huntite-type NdGa3(BO3)4; r2SCAN+rVV10; volume 9.7 Å³/atom; vs observed: volume 9.77 Å³/atom (diffraction)
BaZnO2 in P3_121, trigonal; r²SCAN; volume 16.8 Å³/atom; vs observed: volume 17.00 Å³/atom (diffraction)
CaPb7 in Fm-3m, cubic; r²SCAN; volume 30.6 Å³/atom
Cs3AgF6 in I4/mmm, tetragonal; r²SCAN; volume 22.0 Å³/atom
SrV4O8 in C2/m, monoclinic; HSE06; volume 13.6 Å³/atom
Cu11Mn13O32 in C2/m; r2SCAN+U; volume 10.3 Å³/atom
Sr3Ni2O5 in Immm, orthorhombic; r2SCAN+U; volume 13.6 Å³/atom
Zn3MnS4 in P3m1, trigonal; r²SCAN; volume 20.0 Å³/atom
Bi4SnTe7 in P-3m1, trigonal; r2SCAN+rVV10; volume 34.4 Å³/atom
Zn2BiN in Pnma, no spin; r2SCAN+rVV10; volume 18.6 Å³/atom
Cs3OI in P6_3/mmc, hexagonal; r2SCAN+rVV10; volume 38.9 Å³/atom
Fe3NiSi in R3m, rhombohedral; r²SCAN; volume 11.2 Å³/atom
K-struvite (KMgPO4·6H2O); r²SCAN; volume 9.3 Å³/atom; vs observed: volume 9.47 Å³/atom (diffraction)
Na2CaI4 in Cmmm; r2SCAN+rVV10; volume 36.7 Å³/atom
Lu6Ni2Ga in Immm; r²SCAN; volume 22.4 Å³/atom
Mn2Co3Si in P-3m1, trigonal; r²SCAN; volume 11.1 Å³/atom
monoclinic Li2CO3; r²SCAN; volume 9.6 Å³/atom; vs observed: volume 9.74 Å³/atom (diffraction)
Cr5GeB2 in I4/mcm; r²SCAN; volume 10.9 Å³/atom
KCl5 in Cm, monoclinic; rev-vdW-DF2; volume 29.9 Å³/atom
orthorhombic BiFeO3; r2SCAN+U; volume 12.0 Å³/atom; vs observed: BiFeO3 (R3c): volume 12.46 Å³/atom (298 K, diffraction)
Ti2As in I4/mmm, tetragonal; r²SCAN; volume 15.9 Å³/atom
Sc3S2 in R-3m; r²SCAN; volume 19.7 Å³/atom
LiNb6Cl19 in Pmma, orthorhombic; r2SCAN+rVV10; volume 23.4 Å³/atom; vs observed: volume 23.55 Å³/atom (diffraction)
CuV2S4 in Fd-3m, cubic; r²SCAN; volume 17.1 Å³/atom
orthorhombic GdScO3; r²SCAN; volume 12.5 Å³/atom; vs observed: volume 12.47 Å³/atom (diffraction)
CaNdNiO4 in I4mm, tetragonal; r²SCAN; volume 12.0 Å³/atom
GaZrN2 in P4/mmm, tetragonal; r²SCAN; volume 11.4 Å³/atom
KBNH5 in P21/c; HSE06+D3; volume 11.0 Å³/atom
HfSbTe in Immm, orthorhombic; r2SCAN+rVV10; volume 25.1 Å³/atom
Mg3BiSb in P3m1, trigonal; r²SCAN; volume 27.0 Å³/atom
ErFeF6 in Fm-3m, cubic; r²SCAN; volume 16.9 Å³/atom
Sr2SiO4 in P-3m1, trigonal; r²SCAN; volume 16.4 Å³/atom